Computed values

Crystal; Space group; Case; expt.; Functional; Remark; Theoretical band gap [eV]
C; -; freestanding sheet; -; revTPSS; -; 0.0
rhombohedral InGaAl2P4; R3m; +0.75% biaxial strain in the (10-10) plane; -; PBEsol; -; 1.0
hexagonal LaYBr3Cl3; P-6; +1.5% biaxial strain in the (0001) plane; -; LDA; -; 3.3
vaterite CaCO3 (Ama2 model); -; -; -; r2SCAN; -; 5.2
rhombohedral InAlO3; R3c; -; -; HSE06; -; 3.9
TaVMoC2; R3m; -; -; PBE; -; 0.0
rhombohedral Li2TiMoO6; R3; -; -; PBEsol; -; 2.5
HfZrSe3Te; P3m1; +1% biaxial strain in the (0001) plane; -; r2SCAN+D3(BJ); -; 0.0
trigonal Sn3SiSe8; P-3m1; -2.25% biaxial strain in the (0001) plane, other dimensions held; -; LDA; doubtful: the gap is so narrow that the bands may be crossed or inverted; 0.0
NaCl-type KBr; -; -; band gap 7.4 eV; GW (G0W0 from PBE); -; 6.9
CsLuHf2O6; Pmm2; -; -; RPBE; -; 4.3
rhombohedral InGaZnO4; R3m; -0.75% biaxial strain in the (0001) plane; unstrained InGaZnO4 (R-3m): band gap 3.27 eV (powder, optical gap); HSE03; -; 2.6
In3GaP4; Cm; -; In0.75Ga0.25P (P63mc): band gap 1.6 eV (nanostructure, 10 K, photoluminescence assigned to band-to-band emission); r2SCAN; -; 1.0
HfTi3Si8; Amm2; -; -; rSCAN; -; 0.0
wurtzite SiGe; -; +4.5% biaxial strain in the (0001) plane, other dimensions held; Si0.5Ge0.5 (alloy, amorphous): optical gap 1.43 eV (film, hydrogenated a-Si,Ge:H, about 50 at.% Ge, magnetron sputtered, Tauc plot); PBE0; -; 1.1
tetragonal Pb2TiSnO6; P4/mmm; -; -; optB88-vdW; -; 1.8